With AM05+SOC, we obtain for PtNiGe2 (Pmc21) (-2.4% biaxial strain in the (001) plane) a computed band gap of 0.0 eV.
Calculations on Ga2AlPSb2 (Imm2) with HSE06@PBE yield a computed band gap of 0.7 eV.
Calculations on HfWO$_{5}$ (I4mm) (3 GPa) with HSE06@PBE yield a computed band gap of 3.3 eV.
With PBEsol, we obtain for ScInSi2O7 (C2/m) a computed band gap of 3.6 eV.
With PBE+U, we obtain for MnZnOTe (P3m1) (+2% biaxial strain in the (0001) plane) a computed band gap of 0.0 eV.
With HSE06, we obtain for ordered AlSe$_{0.75}$S$_{0.25}$ (P3m1) a computed band gap of 1.8 eV.
Calculations on Sc$_{2}$AlN$_{3}$ (P4/mmm) with HSEsol yield a computed band gap of 1.0 eV.
Calculations on ordered In$_{0.5}$GaAl$_{0.5}$O$_{3}$ (Cm) with TPSS yield a computed band gap of 2.1 eV.
With PBE, we obtain for corundum-type gallium oxide (3 GPa) a computed band gap of 3.0 eV. In the lab, Ga2O3 (α, corundum, R-3c) at ambient pressure shows a band gap of 5.1 eV.
With PBE0, we obtain for GeSi3O8 (Pmm2) a computed band gap of 6.7 eV.
With MS2, we obtain for CaBiO$_{3}$ (P2$_{1}$/c) a computed band gap of 0.8 eV.
With AM05, we obtain for ScZnInO$_{4}$ (R3m) a computed band gap of 1.6 eV.
With PBEsol, we obtain for Suzuki-type Na$_{6}$MnCl$_{8}$ (+3% [110] uniaxial strain) a computed band gap of 2.3 eV.
With PBE, we obtain for Co2PdPtNi2 (P3m1) a computed band gap of 0.0 eV.
Calculations on VNb2TaO8 (P2/m) (-0.5% biaxial strain in the (100) plane) with PBE yield a computed band gap of 0.0 eV.
Calculations on K$_{3}$Cl$_{2}$I (P-6m2) with PBE yield a computed band gap of 3.6 eV.
With PBE0, we obtain for ordered Ge$_{0.125}$Si$_{0.875}$ (Amm2) a computed band gap of 1.8 eV.
With rSCAN, we obtain for fluorite-type copper dialuminide a computed band gap of 0.0 eV. Experimentally, CuAl2 (CuAl2 type, I4/mcm) has a band gap of 0 eV (a metal, no gap).
Calculations on TiMo$_{3}$C$_{4}$ (C2/m) with PBEsol yield a computed band gap of 0.0 eV.
Calculations on RuCo$_{2}$NiSi$_{8}$ (P2/m) (+1% biaxial strain parallel to (001), zero out-of-plane strain) with PBE yield a computed band gap of 0.0 eV.
Calculations on ZrGeTe4 (Cmc21) (+2.25% shear strain between [100] and [001]) with LDA (remark: doubtful: the gap is so narrow that the bands may be crossed or inverted) yield a computed band gap of 0.1 eV. Measurements on unstrained ZrGeTe4 (Cmc21) find a band gap of 0.5 eV (photoresponse onset).
Calculations on AgInSeS (I2$_{1}$2$_{1}$2$_{1}$) ((010)-plane biaxial strain: +2%) with PBE+D4 (remark: doubtful: the gap is so narrow that the bands may be crossed or inverted) yield a computed band gap of 0.1 eV.
Calculations on Sn$_{2}$GeSeTe$_{2}$ (P3m1) (sheared by +4.5% between the [1-100] and [0001] axes) with PBE0@PBE yield a computed band gap of 1.0 eV.
With PBE+D3(BJ), we obtain for ordered Mg$_{0.25}$Cd$_{0.75}$S (Amm2) a computed band gap of 1.5 eV.